Compound & Symmetry & Theory & Remark & Result & expt. \\
\hline
Cs2SnGe & P-42c & HSE & - & calculated minimum direct band gap 1.62 eV & - \\
AlB2-type TaB2 & P6/mmm & r²SCAN & - & K$_0$ 317 GPa & bulk modulus 336.3 GPa (AlB2-type hexagonal, powder, equation of state from high-pressure X-ray diffraction) \\
rhombohedral AlInSe$_3$ & R3m, rhombohedral & r2SCAN+rVV10 & - & density 4.96 g cm⁻³; decomposition energy ΔE$_d$ (compound minus competing phases) 28 meV per atom; cohesive energy (E$_{coh}$) 3.72 eV per atom & - \\
orthorhombic Sc$_3$BN & Imm2, orthorhombic & r²SCAN & the magnetic order is undecided & maximum atomic magnetic moment μ$_{max}$ 0.11 μ_B; magnetization 0.14 T; Fermi-level spin polarization magnitude 12 % & - \\